When AuIn3P2Te2 (P-4m2) is calculated with N12, the bulk modulus B0 is 57 GPa.
When trigonal TaHfS2Te2 (P3m1) is calculated with HSE03, the DOS within ~0.2 eV of EF is 0.463 states/eV per atom.
When hexagonal Hg2U (P6/mmm) (ε_biax = +3.6% in the (0001) plane) is calculated with MACE-MPA-0 (machine-learned potential) (remark: without LO-TO splitting), the highest optical phonon frequency at Γ is 97 1/cm.
When monoclinic Sr2Pb2Mg2P2BiSb (Cm) (at the lattice parameters of Sr2Ca2Mg2P2BiSb) is calculated with HSE12, the calculated electronic band gap is 0.78 eV.
We ran PBEsol+DMFT on monoclinic VBaI4 (P2/m) and found that its maximum dynamically screened moment of a d shell in the paramagnetic state is 3.018 μ_B and its highest instantaneous on-site magnetic moment of the d electrons is 3.095 μ_B.
We ran r2SCAN+D3(BJ) on hexagonal HgP2 (P63/mmc) (biaxially strained by +3% in the (0001) plane, cell otherwise fixed) and found that its average in-plane stress (tensile positive) is 3.799 GPa.
When Ba4AsO6 (R-3c) is calculated with hybrid DFT (HSE06), the C44 is 22.11 GPa, the Poisson's ratio (Voigt–Reuss–Hill average) is 0.272, the longitudinal sound velocity vl (polycrystalline) is 4.162 km s⁻¹, the polycrystalline transverse sound velocity is 2.329 km s⁻¹ and the Debye temperature from elastic constants is 295.8 K.
When Y2Ru3Cu (R-3m) is calculated with SCAN, the calculated electronic band gap is 0.00 eV.
We ran rVV10 on triclinic C14H12Cl6Si2 (P-1) (remark: doubtful: the cell isn't fully relaxed) and found that its hole conductivity effective mass (directional harmonic mean) is 5.388 m_e.
We ran EAM (force field) on trigonal Cu3Ag4Co (P3m1) (ε_biax = -0.75% in the (10-10) plane) and found that its ΔE vs. the undeformed cell is 0.834 meV atom⁻¹ and its average in-plane stress (tensile positive) is -1.219 GPa.
We ran SevenNet-l3i5 (machine-learned potential) on tetragonal SnUO4 (I41/amd) and found that its lowest zone-centre optic mode frequency (negative when imaginary) is -134.7 1/cm.
When trigonal TiNb2VN4 (P3m1) is calculated with MACE-MPA-0 (machine-learned potential), the C44 is 115.8 GPa, the Poisson's ratio (Voigt–Reuss–Hill average) is 0.304, the longitudinal sound velocity vl (polycrystalline) is 8.729 km s⁻¹, the polycrystalline transverse sound velocity is 4.630 km s⁻¹ and the Debye temperature from elastic constants is 712.5 K.
When tetragonal In2AuCu2Co (P-4m2) is calculated with DFT (r2SCAN), the V/N is 16.2 Å³ per atom.
We ran DFT (PBEsol) on Sc2InO (R-3m) (at 3 GPa) and found that its DOS within ~0.2 eV of EF is 0.288 states/eV per atom and its Fermi-surface average of vF is 5.084 10⁵ m/s.
We ran vdW-DF-cx on rhombohedral Al3B4N4P3 (R3m) and found that its DOS within ~0.4 eV of EF is 0.092 states/eV per atom.
We ran rVV10 on monoclinic Ta2NiSe6 (C2/m) (external pressure of 0.5 GPa) and found that its V/N is 22.3 Å³ per atom.
When orthorhombic SnHg3Se3Te (Amm2) is calculated with N12, the DOS within ~0.2 eV of EF is 0.288 states/eV per atom.
We ran HSE06@PBE on tetragonal ZrAl2BaO6 (P4/mmm) (external pressure of 10 GPa) and found that its calculated electronic band gap is 3.62 eV.
When SrLaRu2Ge2 (P4mm) is calculated with DFT (LDA), the V/N is 21.3 Å³ per atom.
We ran DFT (r2SCAN) on orthorhombic Hf4N (Cmce) (external pressure of 5 GPa) and found that its DOS within ~0.2 eV of EF is 0.485 states/eV per atom.
When trigonal GaSrSiH (P3m1) (ε_biax = +2.4% in the (10-10) plane) is calculated with PBEsol+D3, the V/N is 18.5 Å³ per atom. In the lab, unstrained GaSrSiH (P3m1) shows a volume of 19.00 Å³/atom (diffraction).
We ran DFT (r2SCAN) on trigonal InCu2Ni2Pd (P3m1) and found that its V/N is 13.2 Å³ per atom.
We ran AM05 on ZrPdAl (Imma) and found that its V/N is 16.7 Å³ per atom.
We ran r2SCAN+SOC on tetragonal PbPd2Sc2 (P4/mbm) (biaxially strained by +3% in the (110) plane, cell otherwise fixed) and found that its DOS within ~0.2 eV of EF is 0.539 states/eV per atom.
We ran DFT (r2SCAN) on tetragonal Pd9MnTa2 (I4/mmm) (+2.4% [100] uniaxial strain) (remark: not the ground state) and found that its V/N is 15.2 Å³ per atom.
We ran DD-PBE0 on CuPN2 (I-42d) and found that its calculated electronic band gap is 3.19 eV.
We ran SevenNet-0 (machine-learned potential) on hexagonal WMnC2 (P63/mmc) (remark: without LO-TO splitting) and found that its highest optical phonon frequency at Γ is 679 1/cm.
We ran DFT (r2SCAN) on KSc2NbO6 (R3) and found that its V/N is 12.9 Å³ per atom.
We ran vdW-DF2 on monoclinic Al4Ir6Rh3Ag3 (Cm) and found that its DOS within ~0.4 eV of EF is 0.850 states/eV per atom.
When triclinic Cu2BeSiTeSe3 (P1) is calculated with DFT (r2SCAN), the calculated electronic band gap is 1.18 eV.
We ran hybrid DFT (HSE06) on monoclinic Pt2Ir3Mo (C2/m) and found that its DOS within ~0.2 eV of EF is 0.638 states/eV per atom.
When tetragonal GaBN2 (P-4m2) is calculated with hybrid DFT (HSE06), the calculated Eg (direct) is 4.913 eV.